B3GaN3P (space group No. 38)
functional: r2SCAN
refractive index at a wavelength of 193 nm: 1.422
optical constant k at λ = 193 nm: 1.271

cobalt silicide (Co3Si) (space group No. 194), ε_[1-100] = +3%, uniaxial
functional: r²SCAN+rVV10
volume per atom: 10.2 A^3/atom

niobium tin sulfide (NbSn2S6) (space group No. 162)
functional: HSE06
calculated Eg: 0.00 eV

4H-Ag, ε_[11-20] = -1%, uniaxial
functional: OFR2
volume per atom: 16.7 A^3/atom
experiment: unstrained Ag (P63/mmc): volume 18.04 Å³/atom (diffraction)

Pd-Ni-Cu compound PdNiCu3 (space group No. 15), lattice fixed to that of PdAuCu3
functional: r2SCAN
density of states N(E) averaged over approximately EF ± 0.2 eV: 0.697 states/eV per atom

iron tin germanide (Fe3Sn2Ge) (space group No. 191), collinear up-up-down state
functional: r2SCAN
remark: doubtful
net spin moment: 0.39 Bohr magnetons per atom

InAl2As3 (space group Imm2), -1% uniaxial strain along [001]
functional: SevenNet-0 (machine-learned potential)
volume per atom: 25.3 A^3/atom

hafnium zirconium vanadium sulfide (HfZrVS6) (space group No. 8), ferromagnetic
functional: BEEF-vdW
calculated Eg: 0.00 eV

lead molybdenum oxide (Pb3MoO6) (space group No. 12), (001)-plane biaxial strain: -3%
functional: HSE06
volume per atom: 15.1 A^3/atom

scandium sulfide (Sc5S6) (space group No. 12)
functional: OFR2
density of states N(E) averaged over approximately EF ± 0.4 eV: 0.421 states/eV per atom

Fe-Mn-Pt-Ni compound FeMnPt4Ni4 (space group No. 99)
functional: PBEsol
remark: not the ground state
formation enthalpy: -0.09 eV atom⁻¹

Ru-Ni-Al compound Ru2NiAl3 (space group No. 123), ε_[001] = -1.6%, uniaxial
functional: r2SCAN
density of states N(E) averaged over approximately EF ± 0.2 eV: 0.542 states/eV per atom
E(ε) − E(0): 2.951 meV per atom
tension-positive uniaxial stress: -4.446 GPa